[DFT (LDA)] TiSiO₄ in Cmmm, no. 65: theoretical band gap Eg = 1.06 eV
[PBE+D3(BJ)] wurtzite CdTe in P63mc: theoretical band gap Eg = 0.78 eV; vs experimental value: CdTe (P63mc): band gap = 1.47 eV (film, UV-Vis absorption)
[r2SCAN+D3(BJ)] nevskite (BiSe) in P-3m1, no. 164, biaxial ε∥ = +1%, (0001) plane: theoretical band gap Eg = 0.00 eV
[DFT (LDA)] CuSb₄AlTe₈ in C2/m, no. 12, uniaxial [010] strain of +2%, laterally clamped: theoretical band gap Eg = 0.00 eV
[DFT-PBE] Sn6Ge3Si in R3m, +1.6% biaxial strain in the (0001) plane, other dimensions held: theoretical band gap Eg = 0.00 eV
[DFT (r2SCAN)] Sn₃SiO₈ in R-3, no. 148, under uniaxial strain of +1% in the [11-20] direction: theoretical band gap Eg = 1.97 eV
[HSE06+D3(BJ)] 2H-CuGaO2 in P63/mmc, +1.6% biaxial strain in the (0001) plane: theoretical band gap Eg = 2.11 eV; vs experimental value: unstrained CuGaO2 (phase not stated): optical gap = 3.6 eV (direct absorption edge, at F and L points)
[hybrid DFT (HSE06)] Ba2TiSnO6 in P4/mmm: theoretical band gap Eg = 4.09 eV